* Ni3Sn4 (space group C2/m, no. 12): PBE0 average volume per atom 18 A^3/atom; vs experiment: volume 17.86 Å³/atom (diffraction)
* CdCr2S4 thiospinel: r2SCAN+D4 lattice constant a 10.242 Å; vs experiment: a = 10.21 Å (spinel)
* USi3 (space group Pm-3m): r2SCAN+D3 site-resolved spin magnetic moment of U 1.00 Bohr magnetons
* hexagonal Pd2Ge (space group P-62m, no. 189): revPBE average volume per atom 16 A^3/atom
* Fe2MnGa (space group Fm-3m, no. 225): r2SCAN+rVV10 average volume per atom 13 A^3/atom
* cubic perovskite KCoF3: LDA (remark: the highest polar mode's) TO(Γ) frequency 486 1/cm
* beta-NaBH4 (space group P42/nmc, no. 137): RPBE average volume per atom 10 A^3/atom
* rutile GeO2 (space group P42/mnm, no. 136): rev-vdW-DF2 calculated smallest direct gap 1.43 eV; vs experiment: band gap 4.68 eV (rutile, 10 K, optical absorption)
* Mn3O4 (space group I41/amd): HSE06 average volume per atom 11 A^3/atom; vs experiment: volume 11.21 Å³/atom (diffraction)
* Na2MnGe2Se6 (space group I4/mcm, no. 140): r2SCAN+rVV10 (remark: in its own antiferromagnetic order) net magnetic moment μ 0.0 Bohr magnetons per atom
* C54 TiSi2 (space group Fddd, no. 70): PBE+D3 bulk elastic modulus 157 GPa; vs experiment: bulk modulus 148.9 GPa (single crystal, Hill average of Nakamura's measured elastic constants)
* galena (PbS): PBE0 C33 138 GPa, C44 21.8 GPa, C66 21.8 GPa; vs experiment: C44 24.8 GPa (cubic)
* L21 Co2FeGe: optB88-vdW net magnetic moment μ 1.4 Bohr magnetons per atom; vs experiment: saturation moment per atom 1.498 μB (polycrystal, saturation magnetization)
* GaSb: r2SCAN+D4 lattice constant a 6.105 Å; vs experiment: a = 6.095 Å (zincblende, 77 K)
* alpha-Sr3(PO4)2 (space group R-3m): MS2 C33 198 GPa, C44 46.7 GPa, C66 46.5 GPa
* Rb2CuVS4 (space group Fddd, no. 70), using the r2SCAN-rVV10 relaxed structure: r2SCAN+rVV10 with independent particles and HSE06's gap, where absorption reaches 1 per μm (remark: by direct transitions alone, 0.28 eV above the indirect gap) calculated optical bandgap 2.60 eV
* NaCl-type NaBr: revTPSS modulus of elasticity in shear (isotropic) 12.1 GPa, E_iso 30.0 GPa, Poisson's ratio of a randomly oriented polycrystal 0.242, C11 41.8 GPa, C12 8.2 GPa, C13 8.2 GPa; vs experiment: shear modulus 11.6 GPa, Young's modulus 29.26 GPa (NaCl structure, polycrystal, 298 K, Voigt-Reuss-Hill average of single-crystal constants, from single-crystal elastic constants), Poisson's ratio 0.26 (cubic, 293 K, polycrystal average from single-crystal data), C11 40 GPa (cubic, single crystal, 298 K), C12 10.01 GPa (300 K)
* MnB4 (space group P21/c): r2SCAN+D4 site-resolved spin magnetic moment of Mn 0.72 Bohr magnetons
* L10 PtHg: BLYP average volume per atom 19 A^3/atom; vs experiment: volume 16.88 Å³/atom (diffraction)
* cubic perovskite BaZrO3: vdW-DF-cx bulk elastic modulus 162 GPa
* α-KHF2 (space group I4/mcm): vdW-DF2 (remark: without LO-TO splitting) highest Γ-point phonon frequency 1237 1/cm; vs experiment: highest zone-centre phonon 1450 cm⁻¹ (infrared absorption between 90 and 293 K)
* luberoite (Pt5Se4): optB86b-vdW lattice constant a 6.641 Å, lattice parameter b 4.651 Å, c lattice constant 11.227 Å, β angle 101.42 degrees; vs experiment: a = 6.584, b = 4.602, c = 11.1 Å (single crystal, X-ray diffraction, on the paper's own axes)
* zircon-type DyVO4, structure relaxed at the r²SCAN level: r2SCAN with independent particles and HSE06's gap, where absorption reaches 1 per μm (remark: 4f levels left out) calculated optical bandgap 4.84 eV; vs experiment: band gap 3.65 eV (powder, diffuse reflectance)
* KI (space group Fm-3m, no. 225): PBE+D3 highest zone-centre mode frequency (LO/TO splitting included) 140 1/cm, νLO(Γ) 140 1/cm; vs experiment: zone-centre LO phonon 139 cm⁻¹ (rock-salt, single crystal, from assignment of second-order Raman spectra)
* hcp Zn: LAK, Reuss's bound, as under hydrostatic pressure bulk elastic modulus 73 GPa; vs experiment: bulk modulus 59.8 GPa (300 K)
* cubic SrF2 (space group Fm-3m), on the r2SCAN structure: G0W0 from r2SCAN calculated energy gap 11.1 eV
* TiS3 (space group P21/m, no. 11): HSE06 (remark: without LO-TO splitting) highest Γ-point phonon frequency 591 1/cm; vs experiment: highest zone-centre phonon 559 cm⁻¹ (298 K, Ag mode, Raman)
* CuSCN (space group Pbca, no. 61): rev-vdW-DF2 lattice constant a 6.590 Å, lattice parameter b 11.021 Å, c lattice constant 7.148 Å; vs experiment: a = 6.662, b = 10.994, c = 7.224 Å (diffraction, on the paper's own axes)
* A15 V3Si (space group Pm-3n, no. 223): vdW-DF3-opt2 bulk elastic modulus 205 GPa; vs experiment: bulk modulus 176.37 GPa (298 K, adiabatic)
* calcite-type FeCO3: HSEsol lattice constant a 4.651 Å, c lattice constant 15.164 Å; vs experiment: a = 4.72, c = 15.46 Å (siderite)
* Ruddlesden-Popper Sr2TiO4 (space group I4/mmm, no. 139): AM05 lattice constant a 3.880 Å, c lattice constant 12.518 Å; vs experiment: a = 3.886, c = 12.597 Å (K2NiF4 type)
* calcite-type GaBO3: r2SCAN0 lattice constant a 4.540 Å, c lattice constant 14.105 Å; vs experiment: a = 4.566, c = 14.176 Å (100 K, diffraction)